Calculated properties

| Crystal | Symmetry | System | Theory | Remark | Result | observed |
|---|---|---|---|---|---|---|
| Cs$_{2}$PdCuF$_{6}$ | Fm$\bar{3}$m, #225 | - | WC | - | mean density of states in a window of roughly ±0.2 eV centred on E$_{F}$ 0.405 states/eV per atom | - |
| BaGe | Cmcm, #63 | on the lattice of BaPb | rSCAN | - | mean density of states in a window of roughly ±0.2 eV centred on E$_{F}$ 0.281 states/eV per atom; average Fermi velocity 4.851 10⁵ m/s | - |
| SnSi5C6 | Cm | +1.2% biaxial strain in the (001) plane | GFN1-xTB (tight binding) | doubtful | conduction-band effective mass 0.48 mₑ | - |
| GaInAsBi | P3m1, #156 | - | LDA | - | E$_{form}$ -0.06 eV atom⁻¹ | - |
| NaSc2CuO4 | C2/m | - | PBE | - | computed E$_{g}$ (direct) 2.918 eV | - |
| Cu$_{6}$AlGe | Pmm2, #25 | -2% biaxial strain in the (100) plane | SevenNet-l3i5 (machine-learned potential) | - | cell volume per atom 12.4 Å³ per atom | - |
| 1T-TiSSe | P3m1 | - | rev-vdW-DF2 | - | elastic tensor component C$_{13}$ 12.47 GPa; elastic tensor component C$_{33}$ 44.54 GPa; elastic tensor component C$_{44}$ 15.31 GPa; Poisson's ratio ν$_{H}$ in the Hill approximation 0.214 | - |
| B2 CuPd | - | - | PET-OMAD-S (machine-learned potential) | - | cell volume per atom 13.0 Å³ per atom | volume 13.34 Å³/atom (diffraction) |